Computed values

Formula	Space group	System	Functional	Remark	Result	measured
Be3HgO4	I-42m	-	r²SCAN+rVV10	-	elastic stiffness constant C33 226.7 GPa; elastic stiffness constant C44 94.67 GPa; Voigt-Reuss-Hill Poisson ratio ν_VRH 0.308; vL (polycrystal) 6.544 km/s; shear sound speed (polycrystalline) 3.449 km/s; Debye temperature (elastic) 553.7 K	-
GaCu2InO4	P-3m1	-	r²SCAN+D3(BJ)	-	elastic stiffness constant C33 439.5 GPa; elastic stiffness constant C44 23.18 GPa; Voigt-Reuss-Hill Poisson ratio ν_VRH 0.364; vL (polycrystal) 5.832 km/s; shear sound speed (polycrystalline) 2.700 km/s; Debye temperature (elastic) 394.0 K	-
Cd2SSe	P3m1	-	GGA-PBEsol	-	elastic stiffness constant C33 88.52 GPa; elastic stiffness constant C44 13.62 GPa; Voigt-Reuss-Hill Poisson ratio ν_VRH 0.371; vL (polycrystal) 3.840 km/s; shear sound speed (polycrystalline) 1.740 km/s; Debye temperature (elastic) 195.9 K	-
Ga2Al2P3As	R3m	-	GGA-PBE	-	elastic stiffness constant C33 155.1 GPa; elastic stiffness constant C44 41.23 GPa	-
ordered Mg0.5Cd0.5Se	P3m1	-	LDA	-	elastic stiffness constant C33 80.96 GPa; elastic stiffness constant C44 13.20 GPa	-
Ga3As2P	I-4m2	-	r²SCAN	-	elastic stiffness constant C33 125.0 GPa; elastic stiffness constant C44 63.97 GPa; Voigt-Reuss-Hill Poisson ratio ν_VRH 0.230; HV (empirical estimate) 7.684 GPa; vL (polycrystal) 5.424 km/s; shear sound speed (polycrystalline) 3.212 km/s	-
CsLiS	P6_3/mmc	-	r²SCAN	-	elastic stiffness constant C33 52.62 GPa; elastic stiffness constant C44 15.78 GPa; Voigt-Reuss-Hill Poisson ratio ν_VRH 0.224; vL (polycrystal) 3.776 km/s; shear sound speed (polycrystalline) 2.252 km/s; Debye temperature (elastic) 244.5 K	-
ordered Hf0.5Ti0.5Se2	P-3m1	-	PBE+D3(BJ)	-	elastic stiffness constant C33 53.17 GPa; elastic stiffness constant C44 17.75 GPa; Voigt-Reuss-Hill Poisson ratio ν_VRH 0.204	-
α-cristobalite silica	P4_12_12	-	GGA-PBE	-	elastic stiffness constant C33 44.48 GPa; elastic stiffness constant C44 72.40 GPa	C33 = 42.4 GPa (single crystal, Brillouin scattering), C44 = 67.2 GPa (Brillouin scattering)
Ba2HfO4	I4/mmm	-	GGA-PBEsol	-	elastic stiffness constant C33 207.6 GPa; elastic stiffness constant C44 45.92 GPa	-
GaBAs2	P-4m2	fixed AlBAs2 cell	r²SCAN	-	elastic stiffness constant C33 189.7 GPa; elastic stiffness constant C44 84.72 GPa; Voigt-Reuss-Hill Poisson ratio ν_VRH 0.197; vL (polycrystal) 6.043 km/s; shear sound speed (polycrystalline) 3.713 km/s; Debye temperature (elastic) 464.4 K	-
Th2InH4	I4/mcm	-	r²SCAN	-	elastic stiffness constant C33 219.2 GPa; elastic stiffness constant C44 58.77 GPa; Voigt-Reuss-Hill Poisson ratio ν_VRH 0.235; vL (polycrystal) 4.348 km/s; shear sound speed (polycrystalline) 2.560 km/s; Debye temperature (elastic) 348.9 K	-
Y2AlN3	P-3m1	at a pressure of 10 GPa	r²SCAN	-	elastic stiffness constant C33 445.1 GPa; elastic stiffness constant C44 136.4 GPa	-
Ge9Si	R3m	-	LDA	-	elastic stiffness constant C33 168.1 GPa; elastic stiffness constant C44 51.57 GPa; Voigt-Reuss-Hill Poisson ratio ν_VRH 0.198; HV (empirical estimate) 8.633 GPa; vL (polycrystal) 5.381 km/s; shear sound speed (polycrystalline) 3.301 km/s	-
B2SbP	P-4m2	-	GGA-PBE	-	elastic stiffness constant C33 250.4 GPa; elastic stiffness constant C44 127.8 GPa; Voigt-Reuss-Hill Poisson ratio ν_VRH 0.148; HV (empirical estimate) 16.99 GPa; vL (polycrystal) 7.471 km/s; shear sound speed (polycrystalline) 4.803 km/s	-
SnTi3S8	P-4	-	GGA-PBEsol	-	elastic stiffness constant C33 34.34 GPa; elastic stiffness constant C44 13.60 GPa; Voigt-Reuss-Hill Poisson ratio ν_VRH 0.258; vL (polycrystal) 3.292 km/s; shear sound speed (polycrystalline) 1.881 km/s; Debye temperature (elastic) 213.7 K	-
gold(I) chloride	P4_2/ncm	-	LDA	-	elastic stiffness constant C33 22.48 GPa; elastic stiffness constant C44 8.79 GPa; Voigt-Reuss-Hill Poisson ratio ν_VRH 0.342	-
aluminum phosphide	P6_3mc	fixed AlAs cell	GGA-PBEsol	-	elastic stiffness constant C33 125.3 GPa; elastic stiffness constant C44 36.83 GPa	-
ordered In0.5Ga0.5P	P3m1	-	GGA-PBE	-	elastic stiffness constant C33 146.1 GPa; elastic stiffness constant C44 31.52 GPa; Voigt-Reuss-Hill Poisson ratio ν_VRH 0.257; HV (empirical estimate) 5.713 GPa; vL (polycrystal) 5.168 km/s; shear sound speed (polycrystalline) 2.955 km/s	-
Li2PbTeO6	R3	-	GGA-PBE	-	elastic stiffness constant C33 182.9 GPa; elastic stiffness constant C44 69.08 GPa; Voigt-Reuss-Hill Poisson ratio ν_VRH 0.238; vL (polycrystal) 5.367 km/s; shear sound speed (polycrystalline) 3.147 km/s; Debye temperature (elastic) 461.2 K	-
Mo2TiN3	P-6m2	-	GGA-PBEsol	-	elastic stiffness constant C33 731.2 GPa; elastic stiffness constant C44 189.1 GPa; Voigt-Reuss-Hill Poisson ratio ν_VRH 0.244; vL (polycrystal) 8.900 km/s; shear sound speed (polycrystalline) 5.177 km/s; Debye temperature (elastic) 799.5 K	-
WRe3	P4/mmm	-	GGA-PBEsol	-	elastic stiffness constant C33 471.8 GPa; elastic stiffness constant C44 187.2 GPa; Voigt-Reuss-Hill Poisson ratio ν_VRH 0.344; vL (polycrystal) 5.108 km/s; shear sound speed (polycrystalline) 2.488 km/s; Debye temperature (elastic) 338.1 K	WRe3 (α-Mn type, I-43m): Debye temperature = 348 K (calorimetric)
CsScPBr	R3m	-	GGA-PBE	-	elastic stiffness constant C33 63.20 GPa; elastic stiffness constant C44 13.80 GPa; Voigt-Reuss-Hill Poisson ratio ν_VRH 0.283; vL (polycrystal) 3.639 km/s; shear sound speed (polycrystalline) 2.003 km/s; Debye temperature (elastic) 213.2 K	-
3R-tungsten disulfide	-	-	GFN1-xTB (tight binding)	doubtful: it relaxed to a cell whose proportions differ from the given one's by over 8%	elastic stiffness constant C33 75.85 GPa; elastic stiffness constant C44 14.44 GPa	-
Cu2GaAlO4	P-3m1	-	GGA-PBE	-	elastic stiffness constant C33 485.9 GPa; elastic stiffness constant C44 33.79 GPa; Voigt-Reuss-Hill Poisson ratio ν_VRH 0.313; vL (polycrystal) 6.725 km/s; shear sound speed (polycrystalline) 3.508 km/s; Debye temperature (elastic) 528.0 K	-
Ba8Bi4OH2	I4/mmm	-	GGA-PBEsol	-	elastic stiffness constant C33 66.36 GPa; elastic stiffness constant C44 15.54 GPa; Voigt-Reuss-Hill Poisson ratio ν_VRH 0.248; vL (polycrystal) 3.093 km/s; shear sound speed (polycrystalline) 1.791 km/s; Debye temperature (elastic) 182.8 K	-
Ga2AlSb3	P3m1	-	LDA	-	elastic stiffness constant C33 110.4 GPa; elastic stiffness constant C44 28.28 GPa	-
CuAgCl2	P-4m2	-	GGA-PBEsol	-	elastic stiffness constant C33 67.10 GPa; elastic stiffness constant C44 4.52 GPa	-
MgPbO3	R3c	-	GGA-PBE	-	elastic stiffness constant C33 177.6 GPa; elastic stiffness constant C44 63.80 GPa; Voigt-Reuss-Hill Poisson ratio ν_VRH 0.268; vL (polycrystal) 5.248 km/s; shear sound speed (polycrystalline) 2.955 km/s; Debye temperature (elastic) 421.2 K	-
Ba3In2O5Cl2	I4/mmm	-	GGA-PBEsol	-	elastic stiffness constant C33 88.59 GPa; elastic stiffness constant C44 26.20 GPa; Voigt-Reuss-Hill Poisson ratio ν_VRH 0.301; vL (polycrystal) 4.465 km/s; shear sound speed (polycrystalline) 2.384 km/s; Debye temperature (elastic) 299.7 K	-
ordered In0.5Al0.5N	P3m1	-	GGA-PBEsol	-	elastic stiffness constant C33 332.1 GPa; elastic stiffness constant C44 62.33 GPa; Voigt-Reuss-Hill Poisson ratio ν_VRH 0.297; HV (empirical estimate) 11.47 GPa; vL (polycrystal) 6.942 km/s; shear sound speed (polycrystalline) 3.728 km/s	-
YAlN2	P4/mmm	-	rSCAN	-	elastic stiffness constant C33 367.3 GPa; elastic stiffness constant C44 161.2 GPa	-